Calculated properties

1. ordered YSb0.75As0.25 [Pm-3m]: r²SCAN density 5.762 g/cm³, mean distance to the nearest neighbour 3.061 Å, lattice constant a 6.121 Å, mean distance from Sb to its 6 nearest neighbours 3.061 Å, mean distance from As to its 6 nearest neighbours 3.061 Å
2. RuPt2CuAl2 [P-4m2]: GGA-PBEsol elastic constant C33 200.1 GPa, elastic constant C44 27.68 GPa, Drude plasma energy (mean over directions) 2.799 eV, Drude plasma energy (in the basal plane) 3.125 eV, Drude plasma energy (along c) 1.992 eV, resistivity times mean free path, ρλ (mean over directions) 20.23 10⁻¹⁶ Ω m²
3. CuAlSTe [Cc]: CAM-B3LYP+SOC computed band gap 5.14 eV
4. ordered Hg0.6Zn0.4Te [Imm2]: PET-MAD-S 1.6 (machine-learned potential) volume 32.5 Å³/atom
5. Zr3ScIn2Al2 [I4mm]: TPSS (remark: doubtful: it includes the strain energy of another functional's geometry) formation energy -0.42 eV/atom
6. SrCdZn2Si2 [P-3m1]: HSE (remark: without LO-TO splitting) highest zone-center phonon frequency 289 cm-1
7. InGa2P2As [Cm]: PET-OMAD-S (machine-learned potential) volume 22.6 Å³/atom
8. w-BN, uniaxial [1-100] strain of +2.4%: r²SCAN computed band gap 5.70 eV; vs measured: unstrained BN (hexagonal, P63/mmc): band gap 5.96 eV (quasi-direct)
9. Pb2HgS2Se [P-3m1]: GGA-PBEsol volume 24.6 Å³/atom
10. half-Heusler TaIrSn: AM05 formation energy -0.49 eV/atom
11. ordered Ta0.5Nb0.5MoP2 [Amm2]: PET-OMat-S (machine-learned potential) formation energy -0.79 eV/atom
12. MnRh2Al3 [P4/mmm], under biaxial strain of +3% in the (110) plane: TPSS density of states within about 0.2 eV of the Fermi level 0.316 states/eV per atom, spin polarisation near the Fermi level -7.99 %, largest spin moment on one atom 2.581 μB
13. zinc-blende InSb [F-43m]: GGA-PBEsol mean lattice thermal conductivity at 300 K 14.00 W/(m K), mean lattice thermal conductivity at 300 K with a single isotope of each element 14.09 W/(m K); vs measured: thermal conductivity 18 W/(m K) (zincblende, 298 K)
14. LaCuIn2Si [Imm2]: r²SCAN (remark: without LO-TO splitting) highest zone-center phonon frequency 316 cm-1
15. La2ZnSn [Pmm2]: optB88-vdW density of states within about 0.2 eV of the Fermi level 0.603 states/eV per atom, mean Fermi velocity 2.894 10⁵ m/s
16. stannite Cu2HgGeS4 [I-42m]: optPBE-vdW volume 20.9 Å³/atom; vs measured: volume 19.84 Å³/atom (diffraction)